## K<sub>2</sub>SBr<sub>3</sub>Cl<sub>3</sub> (space group Fmm2, orthorhombic)
hybrid DFT (HSE06) results
ΔH<sub>f</sub>: -0.90 eV atom⁻¹

## Ti<sub>3</sub>WAl<sub>2</sub> (space group P4/mmm, tetragonal)
revTPSS results
ΔH<sub>f</sub>: -0.30 eV atom⁻¹

## InAs<sub>7</sub>O<sub>12</sub> (space group P1, triclinic)
r2SCAN+D3(BJ) results
ΔH<sub>f</sub>: -1.28 eV atom⁻¹

## PbGe2SeTe2 (space group I4/mmm)
DFT-PBEsol results
ΔH<sub>f</sub>: -0.21 eV atom⁻¹

## Li<sub>2</sub>TiBr<sub>6</sub> (space group P-31m, trigonal)
PET-OMAD-S+D3(BJ) (machine-learned potential) results
ΔH<sub>f</sub>: -1.59 eV atom⁻¹

## Pt<sub>2</sub>In<sub>3</sub> (space group P-3m1, trigonal)
DFT-PBEsol results
ΔH<sub>f</sub>: -0.48 eV atom⁻¹

## Mo<sub>2</sub>SSe<sub>3</sub> (space group Pmn2<sub>1</sub>, orthorhombic)
rev-vdW-DF2 results
ΔH<sub>f</sub>: -0.66 eV atom⁻¹

## TiTe<sub>2</sub> (titanium(IV) telluride) (space group P6<sub>3</sub>mc, hexagonal)
r2SCAN+rVV10 results
ΔH<sub>f</sub>: -0.83 eV atom⁻¹
experiment: TiTe2 (P-3m1): formation enthalpy -50.9 kcal/mol

## Ti<sub>3</sub>Sn (space group Cmcm, orthorhombic)
DFT-PBEsol results
ΔH<sub>f</sub>: -0.36 eV atom⁻¹

## antiperovskite Mn4N (space group Pm-3m)
DFT (r2SCAN) results
ΔH<sub>f</sub>: -0.20 eV atom⁻¹
experiment: formation enthalpy -30.3 kcal/mol (298 K)

## Hf2SnS5Te (space group P3m1)
rev-vdW-DF2 results
ΔH<sub>f</sub>: -1.16 eV atom⁻¹

## VTaS<sub>4</sub> (space group P2/c, monoclinic)
DFT-PBEsol results
ΔH<sub>f</sub>: -0.94 eV atom⁻¹

## VPt<sub>3</sub> (space group Pm-3m, cubic)
hybrid DFT (HSE06) results
ΔH<sub>f</sub>: -0.70 eV atom⁻¹
experiment: VPt3 (I4/mmm): formation enthalpy -110 kJ/mol (direct synthesis calorimetry at 1473 K)

## ScTlS2O8 (space group P-3m1)
MS0 results
remark: doubtful: it includes the strain energy of another functional's geometry
ΔH<sub>f</sub>: -2.01 eV atom⁻¹

## MnCo2PdNi4 (space group Pmmm)
MACE-MPA-0 (machine-learned potential) results
ΔH<sub>f</sub>: 0.02 eV atom⁻¹

## CdPd<sub>5</sub>Zn<sub>2</sub> (space group P4/mmm, tetragonal)
DFT (r2SCAN) results
ΔH<sub>f</sub>: -0.43 eV atom⁻¹

## Sr<sub>2</sub>CdZnO<sub>2</sub>Se<sub>2</sub> (space group P3m1, trigonal)
MACE-MPA-0 (machine-learned potential) results
ΔH<sub>f</sub>: -1.80 eV atom⁻¹

## TiSnTe<sub>4</sub> (space group Cmc2<sub>1</sub>, orthorhombic)
rev-vdW-DF2 results
ΔH<sub>f</sub>: -0.39 eV atom⁻¹

## Cu<sub>2</sub>NiAl<sub>2</sub>B<sub>2</sub> (space group Cmmm, orthorhombic)
OFR2 results
remark: doubtful: it includes the strain energy of another functional's geometry
ΔH<sub>f</sub>: -0.04 eV atom⁻¹

## Cs2KRhF6 (space group Fm-3m)
DFT (r2SCAN) results
ΔH<sub>f</sub>: -2.68 eV atom⁻¹

## Ti<sub>2</sub>Ta<sub>2</sub>W<sub>2</sub>C<sub>3</sub> (space group C2/m, monoclinic)
rSCAN results
remark: doubtful: it includes the strain energy of another functional's geometry
ΔH<sub>f</sub>: -0.60 eV atom⁻¹

## HfTiIr<sub>4</sub>Zn<sub>2</sub> (space group I-4m2, tetragonal)
DFT (r2SCAN) results
ΔH<sub>f</sub>: -0.73 eV atom⁻¹

## Cd<sub>3</sub>Be<sub>2</sub>Se<sub>4</sub>Te (space group R3m, rhombohedral)
PET-OMat-S (machine-learned potential) results
ΔH<sub>f</sub>: -0.49 eV atom⁻¹

## HfPtVS6 (space group P-31m)
rev-vdW-DF2 results
ΔH<sub>f</sub>: -1.00 eV atom⁻¹